r2SCAN+rVV10 run on Ru3Pt [Pm-3m], on the lattice of Fe3Pt finished: density of states within about 0.2 eV of the Fermi level = 0.865 states/eV per atom, mean Fermi velocity = 6.955 10⁵ m/s
DFT-HSE06 run on chalcopyrite copper aluminum disulfide, (110) plane strained biaxially by -3% (remark: without LO-TO splitting) finished: highest zone-center phonon frequency = 465 cm⁻¹ [measured: unstrained CuAlS2 (I-42d): highest zone-centre phonon = 446 cm⁻¹ (single crystal, 300 K, Raman scattering)]
DFT-PBEsol run on Th2NAsO [P3m1] finished: volume = 19.4 Å³ per atom
DFT-r2SCAN run on In3AlSb2As2 [#160] finished: density = 5.247 g/cm³, mean distance to the nearest neighbour = 2.645 Å, lattice constant a = 4.401 Å, lattice constant c = 43.29 Å, mean distance from the Sb site to its 4 nearest neighbours = 2.778 Å
PET-OMat-S (machine-learned potential) run on Ga3Al3N4As2 [#156] finished: elastic constant C44 = 56.47 GPa, Poisson's ratio (Hill average) = 0.274, Vickers hardness (empirical estimate) = 8.787 GPa, longitudinal speed of sound in a polycrystal = 6.322 km/s, transverse speed of sound in a polycrystal = 3.526 km/s, elastic Debye temperature = 477.5 K
DFT-PBEsol run on BaSr5Mg2Ag4 [I4/mmm] finished: volume = 31.1 Å³ per atom
DFT (LDA) run on CsKNaP [#164] (remark: doubtful: it relaxed to a cell whose proportions differ from the given one's by over 8%) finished: volume = 31.4 Å³ per atom
DFT-r2SCAN run on TiWC [#8] finished: volume = 12.5 Å³ per atom
PET-MAD-S 1.6+D3(BJ) (machine-learned potential) run on BeCdSi2As4 [#82] finished: elastic constant C44 = 56.47 GPa, Poisson's ratio (Hill average) = 0.252, longitudinal speed of sound in a polycrystal = 5.293 km/s, transverse speed of sound in a polycrystal = 3.048 km/s, elastic Debye temperature = 364.9 K
DFT (LDA) run on Rb2ZnGeTe4 [#121] finished: shear modulus (Hill average) = 12.47 GPa, Young's modulus (Hill average) = 31.82 GPa, elastic constant C11 = 39.18 GPa, elastic constant C12 = 16.08 GPa, elastic constant C13 = 11.28 GPa
PET-OMat-S (machine-learned potential) run on HfTiVN3 [#156] finished: bulk modulus = 238 GPa
PBEsol+DMFT run on LaNi4Zn [#65] finished: largest lasting moment of a d shell in the paramagnet = 0.116 μB, largest instantaneous moment of a d shell = 1.003 μB, mass enhancement of the quasiparticles = 1.548
DFT (LDA) run on Zr5Li [P4/mmm] finished: density of states within about 0.2 eV of the Fermi level = 1.182 states/eV per atom
optPBE-vdW run on B4N2AsP [#6] (remark: doubtful: the cell and its end members may not have kept one structure) finished: energy of mixing from B2NP and B2NAs in the Pmn21 structure = 8.730 meV/atom
DFT-PBEsol run on Cd3ZnSeTe3 [#25] finished: lowest optical phonon at the zone centre (negative if imaginary) = 34.92 cm⁻¹
PET-OMAD-S (machine-learned potential) run on copper(I) oxide [#224], under uniaxial strain of +2.25% in the [111] direction finished: energy relative to the unstrained cell = -0.539 meV/atom, uniaxial stress, positive in tension = -0.205 GPa